Simulation summary

Ni2In-type Co2Ge by TPSS (remark: doubtful: it includes the strain energy of another functional's geometry) -> enthalpy of formation -0.14 eV/atom
orthorhombic LiTaO3 (space group Cmcm, No. 63) by SevenNet-l3i5 (machine-learned potential) -> enthalpy of formation -2.56 eV/atom [lab value: LiTaO3 (rhombohedral, R3c): formation enthalpy = -1416 kJ/mol, or -2.935 eV/atom (powder, 298 K, oxide melt solution calorimetry with thermochemical cycle)]